Calculated properties

When LiMgFeH7 (Pmn21) (compare: mixture) is calculated with LDA, the volume in LDA is 6.50 Å³ per atom and the formation energy in LDA is -0.397 eV per atom. When Sr2RuN2 (I4/mmm) (compare: mixture) is calculated with LDA, the volume in LDA is 17.95 Å³ per atom and the formation energy in LDA is -0.655 eV per atom. When hexagonal TbRhBi (P63mc) (compare: structure) is calculated with LDA (remark: 4f levels left out), the volume in LDA is 21.66 Å³ per atom and the formation energy in LDA is -0.739 eV per atom. When hexagonal YPtIn (P-62m) (compare: mixture) is calculated with LDA, the volume in LDA is 20.52 Å³ per atom and the formation energy in LDA is -1.063 eV per atom. We ran LDA on monoclinic Cs2CrO4 (C2/m) (compare: structure) and found that its volume in LDA is 19.51 Å³ per atom and its formation energy in LDA is -2.267 eV per atom. Experimentally, Cs2CrO4 (Pnma) has a volume of 20.71 Å³/atom (diffraction) and a formation enthalpy of -1430 kJ/mol (298 K, thermochemical tables). We ran LDA on tetragonal TaPO2N2 (I41md) (compare: mixture) and found that its volume in LDA is 9.96 Å³ per atom and its formation energy in LDA is -1.907 eV per atom. We ran LDA on triclinic PmMg14SnBi9 (P-1) (compare: mixture) (remark: 4f levels left out) and found that its volume in LDA is 29.61 Å³ per atom and its formation energy in LDA is -0.257 eV per atom. When D022 NbAl3 (I4/mmm) (compare: elements) is calculated with LDA, the volume in LDA is 15.30 Å³ per atom and the formation energy in LDA is -0.434 eV per atom. When tetragonal Li4SnS4 (I-4) (compare: structure) is calculated with LDA, the volume in LDA is 19.46 Å³ per atom and the formation energy in LDA is -1.052 eV per atom. We ran LDA on hexagonal Ti2Ta3Si3 (P63/mcm) (compare: mixture) and found that its volume in LDA is 14.80 Å³ per atom, its formation energy in LDA is -0.695 eV per atom and its largest moment on an atom in LDA is 0.00 μB. When hexagonal TiWC2 (P63/mmc) (compare: mixture) is calculated with LDA, the volume in LDA is 9.76 Å³ per atom and the formation energy in LDA is -0.627 eV per atom. We ran LDA on trigonal LiNiPO4·3H2O (P3) (compare: mixture) and found that its volume in LDA is 7.37 Å³ per atom, its formation energy in LDA is -1.625 eV per atom and its largest moment on an atom in LDA is 1.55 μB. We ran LDA on rhombohedral Ba2NiTaO6 (R-3m) (compare: mixture) and found that its volume in LDA is 13.12 Å³ per atom, its formation energy in LDA is -2.763 eV per atom and its largest moment on an atom in LDA is 1.55 μB. We ran LDA on trigonal NaVWO6 (P3) (compare: mixture) and found that its volume in LDA is 11.78 Å³ per atom and its formation energy in LDA is -2.472 eV per atom. When stumpflite (PtSb) (compare: mixture) is calculated with LDA, the volume in LDA is 20.20 Å³ per atom and the formation energy in LDA is -0.414 eV per atom. As measured, it has a volume of 20.20 Å³/atom (diffraction) and a formation enthalpy of -105 kJ/mol (298.15 K, direct synthesis calorimetry). We ran LDA on CaCu2S2 (I41/amd) (compare: structure) and found that its volume in LDA is 18.14 Å³ per atom and its formation energy in LDA is -0.924 eV per atom. We ran LDA on α-MoSi2 (I4/mmm) (compare: mixture) and found that its volume in LDA is 13.06 Å³ per atom and its formation energy in LDA is -0.591 eV per atom. In experiments on it, the volume is 13.42 Å³/atom (diffraction) and the formation enthalpy is -31 kcal/mol (298 K). We ran LDA on hexagonal FeNiSi (P63/mmc) (compare: mixture) and found that its volume in LDA is 10.35 Å³ per atom, its formation energy in LDA is -0.441 eV per atom and its largest moment on an atom in LDA is 1.32 μB. We ran LDA on Cs2LiScBr6 (Fm-3m) (compare: structure) and found that its volume in LDA is 28.78 Å³ per atom and its formation energy in LDA is -1.812 eV per atom. We ran LDA on hexagonal NaAlSnO4 (P-6) (compare: mixture) and found that its volume in LDA is 10.27 Å³ per atom and its formation energy in LDA is -2.454 eV per atom. When ZrSe2S (Pnma) (compare: elements) is calculated with LDA, the volume in LDA is 21.19 Å³ per atom and the formation energy in LDA is -1.199 eV per atom. When cubic NaCu3O4 (Pm-3n) (compare: mixture) is calculated with LDA, the volume in LDA is 9.44 Å³ per atom, the formation energy in LDA is -1.025 eV per atom and the largest moment on an atom in LDA is 0.00 μB. When tetragonal BaMnON (P4/nmm) (compare: mixture) is calculated with LDA, the volume in LDA is 13.86 Å³ per atom, the formation energy in LDA is -1.580 eV per atom and the largest moment on an atom in LDA is 2.73 μB. We ran LDA on UNS (P4/nmm) (compare: unasked) and found that its volume in LDA is 14.74 Å³ per atom, its formation energy in LDA is -1.654 eV per atom and its largest moment on an atom in LDA is 0.73 μB.